Simulation summary

Task: estimate the PET-OMat-S (machine-learned potential) result for NaSr₂Fe₂N₃ in Cc, monoclinic.
Answer: volume per atom 16.2 Å3/atom

Task: estimate the DFT-PBEsol result for Ti₂CoAl₅ in P4/mmm, tetragonal (under an applied pressure of 4.5 GPa).
Answer: volume per atom 14.0 Å3/atom

Task: estimate the DFT-PBEsol result for Cu₂CdSiTe₄ in Aem2, orthorhombic.
Answer: volume per atom 27.4 Å3/atom

Q: What does DFT (LDA) give for AgIrS₂ in P-3m1, trigonal (remark: doubtful: it relaxed to a cell whose proportions differ from the given one's by over 8%)?
A: The volume per atom is 16.5 Å3/atom.

Task: estimate the PBEsol+D3(BJ) result for Li₂Ga₂Se₃Te in C2, monoclinic.
Answer: volume per atom 23.6 Å3/atom

Q: What does r2SCAN-L give for β-HgS ([111] axis strained uniaxially by -2.4%)?
A: The volume per atom is 26.5 Å3/atom.
In the lab, unstrained HgS (F-43m) shows a volume of 25.05 Å³/atom (diffraction).

Task: estimate the PET-OMat-S (machine-learned potential) result for Hf₅RhRu₄ in P4/mmm, tetragonal.
Answer: volume per atom 17.1 Å3/atom

Task: estimate the DFT (r2SCAN) result for TaIrCu₄ in F-43m, cubic.
Answer: volume per atom 12.6 Å3/atom

Q: What does DFT-PBEsol give for Sc₂Ni₂Zn in Immm, orthorhombic (under an applied pressure of 6 GPa)?
A: The volume per atom is 14.6 Å3/atom.

Task: estimate the PET-OMat-S (machine-learned potential) result for Cs2Hg2Te3 in C2/m.
Answer: volume per atom 44.6 Å3/atom

Q: What does DFT (r2SCAN) give for In₃Ga₂As₃Sb₂ in I-4m2, tetragonal ([100] axis strained uniaxially by -0.8%)?
A: The volume per atom is 28.6 Å3/atom.

Q: What does r2SCAN+D3(BJ) give for Ti₂WS₂Se₄ in P3m1, trigonal?
A: The volume per atom is 21.1 Å3/atom.